Computed values

Compound  Space group  Method  Result  experiment
CsSb(SO4)2  P212121  r2SCAN  elastic constant (C11) 67.2 GPa; elastic constant (C12) 21.1 GPa; elastic constant (C13) 15.7 GPa; elastic constant (C22) 32.5 GPa; elastic constant (C23) 13.5 GPa; elastic constant (C33) 23.0 GPa  -
hcp gold  P6_3/mmc, No. 194  r2SCAN  unscreened plasma energy of free electrons 9.10 eV; least unscreened plasma energy over polarisations 9.00 eV; lowest plasmon 22.31 eV; interband onset 1.70 eV; plasmonic quality −ε1/ε2 at 633 nm 2.8; sunlight absorbed by an opaque piece 21 %  Au (phase not stated): plasma energy 9.03 eV (Drude parameter)
tetragonal Sr2InTaO6 (strontium indium tantalum oxide)  I4/m, No. 87  HSE06  calculated band gap 5.92 eV  Sr2InTaO6 (P21/c): band gap 3.84 eV (powder, diffuse reflectance)
BiGaO3  R-3  r²SCAN+rVV10 shifted to the HSE06 gap  refractive index at 589 nm (across c) 2.22; refractive index at 589 nm (along c) 2.11  -
orthorhombic calcium silicon nitride  Pna2_1, No. 33  r²SCAN shifted to the HSE06 gap  refractive index at long wavelengths 2.06; electronic permittivity 4.23; refractive index at 589 nm 2.10; birefringence at long wavelengths 0.020; birefringence at 589 nm 0.023; Abbe number 33  -
ScHfPSe  R3m  r2SCAN  states at the Fermi level per eV per atom of its element (Sc 3d) 0.32; states at the Fermi level per eV per atom of its element (Hf 5d) 0.38; states at the Fermi level per eV per atom of its element (P 3p) 0.022; states at the Fermi level per eV per atom of its element (Se 4p) 0.027  -
rhombohedral Na3Tl3IrO8 (sodium thallium iridium oxide)  R-3m, No. 166  r2SCAN  magnetisation 0.055 T; spin polarisation at Fermi level -100 %  -
Cs2PdH2  I4/mmm  r²SCAN+rVV10  volume 25.8 Å³/atom  -